First-principles data

monoclinic KLaGeSe4 (P2_1, monoclinic) by r2SCAN => volume 31 Å³ per atom
BaNdO(BO3) (P-62m) by r2SCAN => volume 15 Å³ per atom
NH4I phase III by rev-vdW-DF2 => volume 14 Å³ per atom
orthorhombic Pb2MgMoO6 (Pmn2_1, orthorhombic) by r2SCAN => volume 13 Å³ per atom
orthorhombic cadmium gallate (Cmcm, orthorhombic) by r2SCAN => volume 10 Å³ per atom
monoclinic CsHgScI6 (P2/m, monoclinic) by rev-vdW-DF2 => volume 44 Å³ per atom
Li2Te (Pnma) by r2SCAN => volume 22 Å³ per atom; vs measured: Li2Te (Fm-3m): volume = 22.93 Å³/atom (diffraction)
tetragonal CsPb2Br5 by HSE06+D3 => volume 33 Å³ per atom
CsCuF4 (I4/mcm) by r2SCAN => volume 20 Å³ per atom
strontiofluorite (strontium fluoride) by HSE06 => volume 16 Å³ per atom; vs measured: volume = 16.26 Å³/atom (diffraction)
Cs6PdAu4H18 (I-42m) by r2SCAN+rVV10 => volume 18 Å³ per atom
cubic SrIn (Pm-3m, cubic) by r2SCAN => volume 33 Å³ per atom
rhombohedral AgSiP (R3m, rhombohedral) by HSE06 => volume 21 Å³ per atom
hexagonal NaPt (P-6m2, hexagonal) by r2SCAN => volume 17 Å³ per atom
hexagonal Tl3TaO4 (P6_3, hexagonal) by r2SCAN+rVV10 => volume 20 Å³ per atom
Ba3TiS5 (Pnma) by r2SCAN+rVV10 => volume 28 Å³ per atom; vs measured: Ba3TiS5 (I4/mcm): volume = 27.40 Å³/atom (diffraction)